DFT results

Compound; Space group; System; Method; Remark; Result; experiment
Mn3Co4; I4/mmm; -; MACE-MPA-0 (machine-learned potential); -; bulk modulus K 150 GPa; -
TiBi; Pm-3m; -; MACE-MPA-0 (machine-learned potential); -; enthalpy of formation 0.0 eV per atom; -
InGa3PSb3; Amm2; -; GGA-PBEsol; -; "min. optical phonon freq. at Γ (imag. as negative) 41.25 cm^-1; optical reflectance for 589 nm light 43.48 %; real part of the complex refractive index at 589 nm 4.201; real part of the complex refractive index at 193 nm 0.749; Im(ñ) at 193 nm 2.261"; -
F6GaTl; R-3; -; r²SCAN; -; volume per atom 13 Å³ per atom; -
Be2GeSb4Sn; I-4; -; HSE; -; calculated bandgap 0.6 eV; -
Zr2VCo2Cu; C2/m; -; LDA; -; density of states within about 0.4 eV of the Fermi energy 1.117 states/eV per atom; -
HgPb4SSe4; R3m; -; MVS; -; calculated lowest direct band-gap energy E_dir 1.675 eV; -
CuAuAl2Se4; I-4; at 2 GPa; HSE; -; change in cell volume -2.760 %; -
Be2S5Zn3; R3m; -; r²SCAN; -; "D_calc 3.549 g/cm3; average nearest-neighbor distance ⟨dNN⟩ 2.205 angstrom; lattice constant a 3.666 angstrom; lattice parameter c 45.16 angstrom; avg. NN distance at the S site (4 neighbors) 2.251 angstrom"; -
Co2IrNb2Ru3; Pmm2; -; GGA-PBEsol; -; enthalpy of formation -0.2 eV per atom; -
Fe7GaAl4; P-3m1; -; MACE-MPA-0 (machine-learned potential); -; "Hill-averaged shear modulus GH 77.14 GPa; polycrystalline Young's modulus (Hill) 197.2 GPa; elastic modulus C11 279.0 GPa; elastic modulus C12 96.42 GPa; elastic modulus C13 71.28 GPa; elastic modulus C33 298.2 GPa"; -
AsMnRu2; P4/mmm; two-up, one-down spin sequence; LDA; -; calculated bandgap 0.0 eV; -
HLi2S4Sb; P1; -; HSE; -; calculated bandgap 3.2 eV; -
FeHf2In; P4/mmm; -; r²SCAN; doubtful: it relaxed to a cell whose proportions differ from the given one's by over 8%; total magnetic moment per atom 0.3 Bohr magnetons per atom; -
NbPb2S5Se; P3m1; -; rev-vdW-DF2; -; enthalpy of formation -0.4 eV per atom; -
Zr3Ir2Cu; P4/mmm; -; HSE; -; density of states within about 0.2 eV of the Fermi energy 0.394 states/eV per atom; -
CdPb4SSe4; I4/m; in the unit cell of MgPb4SSe4; r²SCAN; -; "average nearest-neighbor distance ⟨dNN⟩ 2.858 angstrom; avg. NN distance at the Cd site (6 neighbors) 2.891 angstrom"; -
O2S; I4_1/amd; -; LDA; -; volume per atom 11 Å³ per atom; O2S (Aea2): volume = 18.45 Å³/atom (143 K, diffraction)
O2SeSm2; P-3m1; -; EV93; -; highest spin moment of any atom 5.026 μ_B; -
PtCu5; P2/m; -; HSE; -; calculated bandgap 0.0 eV; -
LaTaN2O; Fmmm; -3% uniaxial strain along [100]; GGA-PBEsol; doubtful; electron effective mass 0.21 m0; -
Co2Fe6MnNi; I4mm; I4mm ordered phase, 57% dissimilar pairs; PET-OMat-S (machine-learned potential); -; volume per atom 11 Å³ per atom; -
gray As; R-3m; under uniaxial strain of +2% in the [1-100] direction, other dimensions fixed; rVV10; without LO-TO splitting; highest Γ-point phonon frequency 239 cm^-1; As (R-3m): highest zone-centre phonon = 256 cm⁻¹ (at room temperature, by Raman spectroscopy, on a single crystal)
BaMgSr2Te4; P2/m; -; MACE-MPA-0 (machine-learned potential); -; bulk modulus K 35 GPa; -
HfLa2Rh4Si3; P-4m2; -; BEEF-vdW; -; volume per atom 19 Å³ per atom; -
Cu; Fm-3m; -; GFN1-xTB (tight binding); -; "speed of sound (longitudinal, polycrystalline) 3.565 km s⁻¹; polycrystalline shear wave velocity 1.539 km s⁻¹; θD from elastic constants 215.0 K"; longitudinal speed of sound = 5 km/s (298 K), transverse speed of sound = 2325 m/s (293 K), Debye temperature = 320 K (fcc, 298 K, calorimetric)
Al2As2Ca; R-3m; under +3.6% shear between [1-100] and [11-20]; HSE; -; calculated bandgap 0.6 eV; -
AgCoCuIr; Pmm2; -; PBEsol+DMFT; -; "largest paramagnetic-state d-shell local moment at long times 1.372 μ_B; largest instantaneous d-electron local moment 1.802 μ_B; quasiparticle mass enhancement 1/Z 3.226"; -
BaHgI2O2Pb; Cm; -; HSE; -; "calculated lowest direct band-gap energy E_dir 3.507 eV; hole effective mass mh* harmonically averaged over directions 1.267 m0; Hill-averaged shear modulus GH 11.49 GPa; polycrystalline Young's modulus (Hill) 29.95 GPa; isotropic Poisson ratio (VRH) 0.303; speed of sound (longitudinal, polycrystalline) 2.418 km s⁻¹"; -
Hf3GeO8; Cmmm; -; evGW0@r2SCAN; -; calculated bandgap 2.9 eV; -
orthorhombic perovskite O3ScY; -; under uniaxial strain of -3% in the [001] direction, other dimensions fixed; PET-OMAD-S (machine-learned potential); -; "total energy per atom referenced to zero strain 9.874 meV atom⁻¹; uniaxial stress (tension positive) -8.876 GPa"; -
AlB2Ga2P5; R3m; in the unit cell of Ga2AlB2As5; HSE; -; calculated lowest direct band-gap energy E_dir 1.426 eV; -